Calculated properties

| compound | space group | case | measured | functional | remark | result |
|---|---|---|---|---|---|---|
| Zr3Ti3Ge2As | P-62m | - | - | DFT (PBEsol) | - | energy of formation -0.92 eV/atom |
| Cs2SnHgBr6 | R-3 | +3.6% biaxial strain in the (0001) plane, other dimensions held | - | HISS | - | calculated smallest direct gap 2.065 eV |
| MgCdSi2P4 | I-4 | +2.4% biaxial strain in the (001) plane | - | HSE06 hybrid DFT | - | volume 21.3 Å³/atom |
| TaZnAl2 | I-4m2 | - | - | HISS | - | elastic Debye temperature 459.7 K |
| CoPdGe4 | R-3m | -2% biaxial strain in the (0001) plane | - | MGGAC | - | density of states within about 0.2 eV of the Fermi level 0.280 states/eV per atom |
| LaCoO3 | R-3c | - | LaCoO3 (Pm-3m): volume 11.15 Å³/atom (diffraction) | r2SCAN+rVV10 | - | volume 10.9 Å³/atom |
| CoMn3Ni4 | P4/mmm | +2.4% uniaxial strain along [110], other dimensions held | - | PBEsol+DMFT | not the ground state | calculated band gap 0.00 eV |
| SnSi5 | P2/m | - | - | DFT-LDA | - | elastic Debye temperature 457.1 K |
| CdSn3 | I4/mmm | - | - | r2SCAN meta-GGA | - | volume 26.3 Å³/atom |
| ZnGePAs | R3m | - | - | HISS | - | volume 21.2 Å³/atom |
| Sn2Pb2SSe3 | R3m | - | - | HSE06 hybrid DFT | - | calculated band gap 0.39 eV |
| AlB2-type ScZn2 | - | -1% biaxial strain in the (0001) plane | - | DFT (PBEsol) | without LO-TO splitting | top optical phonon 239 cm-1 |
| KTlInNbTe4 | I222 | - | - | PET-OMat-S (machine-learned potential) | without LO-TO splitting | top optical phonon 259 cm-1 |
| Ba2AgAsO6 | I4/m | on the lattice of Ba2AgSbO6 | - | HSE06 hybrid DFT | - | calculated smallest direct gap 1.681 eV |
| Cs2SrMnI6 | Fm-3m | - | - | HSEsol | - | net moment 0.50 μB/atom |
| Cs2MgPbTe4 | I-42m | - | - | PBEsol+D3 | - | lowest optical phonon at the zone centre (negative if imaginary) 35.22 cm⁻¹ |
| Hf2RhZn | P4/mmm | - | - | r2SCAN meta-GGA | - | energy of formation -0.55 eV/atom |
| SrAuSi | Pmma | - | - | optPBE-vdW | doubtful: it includes the strain energy of another functional's geometry | energy of formation -0.62 eV/atom |
| LaNiO4 | P-1 | +2% uniaxial strain along [001] | - | HISS | doubtful | calculated band gap 3.21 eV |
| ScHf2N3 | P-3m1 | - | - | SOGGA | - | calculated band gap 0.00 eV |
| LiZnSbO4 | I-4 | - | - | r2SCAN+rVV10 | doubtful: it includes the strain energy of another functional's geometry | energy of formation -1.65 eV/atom |
| InGa5Sb6 | P3m1 | - | - | MACE-MPA-0+D3(BJ) (machine-learned potential) | - | volume 29.7 Å³/atom |
| AgCuTlInTe4 | I-4 | - | - | BEEF-vdW | - | volume 34.9 Å³/atom |
| KInO2 | P-3m1 | - | - | DFT (PBEsol) | - | lowest optical phonon at the zone centre (negative if imaginary) 77.19 cm⁻¹; mean electronic relative permittivity 3.892; long-wavelength refractive index (mean over directions) 1.973; birefringence (extraordinary less ordinary index) -0.150 |